Simulation summary

HSE06 predicts that TaBO4 (I4_1/a, tetragonal) has an enthalpy of formation of -2.58 eV atom⁻¹.

r2SCAN+rVV10 gives InBiSe3 (P1, triclinic) (NSP calculation) an enthalpy of formation of -0.54 eV atom⁻¹.

r2SCAN+rVV10 predicts that IrRuTeO6 (P2_1, monoclinic) has a D_calc of 8.08 g/cm^3, a decomposition energy (negative if stable) of 34 meV/atom, a cohesive energy of 4.85 eV atom⁻¹ and a DOS at E_F of 0.15 per eV per atom.

r2SCAN gives Mn6Fe (I4/mmm) an enthalpy of formation of 0.03 eV atom⁻¹.

r2SCAN+rVV10 predicts that AlInSe2S (P3m1, trigonal) has an enthalpy of formation of -0.85 eV atom⁻¹.

r2SCAN+U predicts that W2Fe2Cu3O12 (Pn-3, cubic) has a D_calc of 7.04 g/cm^3 and a decomposition energy (negative if stable) of 23 meV/atom.

r2SCAN predicts that GeIrO4 (P21/c) has a D_calc of 9.08 g/cm^3, a decomposition energy (negative if stable) of 28 meV/atom and a cohesive energy of 5.08 eV atom⁻¹.

r2SCAN+rVV10 gives AuAl2TiS5 (Pc) a magnetic moment per atom of 0.00 μB/atom.

PBE0 gives SiO2 (I-42d, tetragonal) an enthalpy of formation of -2.81 eV atom⁻¹. When SiO2 (alpha, P3121) is measured, the formation enthalpy is -910.94 kJ/mol (298 K).

r2SCAN predicts that TaV2In (Pm-3m) has a mean atomic volume of 17.2 Å³/atom.

r2SCAN+rVV10 gives WInBiSe5 (Pca2_1, orthorhombic) an enthalpy of formation of -0.31 eV atom⁻¹.

HSE06 predicts that MnLaPO (P4/nmm, tetragonal) has a max. atomic moment of 4.09 μB and a magnetization of 0.00 T. Experimentally, it has an ordered moment of 3.28 μB (ZrCuSiAs type tetragonal, powder, for Mn, neutron diffraction).

r2SCAN+rVV10 predicts that Cu4(SO4)Te (P1) (remark: the magnetic order is undecided) has a magnetic moment per atom of 0.05 μB/atom.

r2SCAN gives Li3Sc4Cr3O24C6 (P-1, triclinic) an enthalpy of formation of -2.36 eV atom⁻¹.

r2SCAN gives CdHoLiP2 (I-4m2, tetragonal) (remark: 4f moments left out) a magnetic moment per atom of 0.00 μB/atom.

r2SCAN gives AlFeMgTe4 (P3m1, trigonal) a D_calc of 4.69 g/cm^3, a decomposition energy (negative if stable) of 90 meV/atom and a cohesive energy of 3.18 eV atom⁻¹.